Computed values

At the r2SCAN level, NbMo₇ (#123) shows a calculated electronic band gap of 0.00 eV.
At the r2SCAN level, Nb₃WMo₄ (#123) shows a calculated electronic band gap of 0.00 eV.
According to HSE06, Sr₄GeI₄ (#12) has a calculated electronic band gap of 0.94 eV.
According to r2SCAN, RhIrZn₂ (#225) has a calculated electronic band gap of 0.00 eV.
According to HSE06, ThPuCl₆ (#148) has a calculated electronic band gap of 1.33 eV.
According to HSE06, Mg₂Al₂Po₅ (#164) has a calculated electronic band gap of 0.24 eV.
At the r2SCAN level, Y2RhPt3Ge4 (P-4m2) shows a calculated electronic band gap of 0.00 eV.
At the HSE06 level, NiTcO₅ (#15) shows a calculated electronic band gap of 2.25 eV.
Experiment gives RhI3 (C2/m) an optical gap of 1.2 eV (powder). At the HSE06 level, RhI₃ (rhodium(III) iodide) (#12) shows a calculated electronic band gap of 1.90 eV.
At the HSE06 level, Rb₃Y₃PuO₈ (#166) shows a calculated electronic band gap of 3.32 eV.
At the HSE06 level, Hf₂Ti₄Ge₃C₃ (#15) shows a calculated electronic band gap of 0.00 eV.
At the HSE06 level, Li₃Sc₂NpS₆ (#12) shows a calculated electronic band gap of 1.55 eV.
At the HSE06 level, NbF₅ (niobium pentafluoride) (#62) shows a calculated electronic band gap of 7.01 eV.
According to HSE06, bonattite (CuSO₄·3H₂O) has a calculated electronic band gap of 4.35 eV.
According to HSE06, Zn2(TeO3)F2 (Pnma) has a calculated electronic band gap of 5.41 eV.
Measurements on BiMnVO5 (P-1) find a band gap of 1.8 eV (powder, diffuse reflectance). According to HSE06, BiMnVO₅ (#2) has a calculated electronic band gap of 3.08 eV.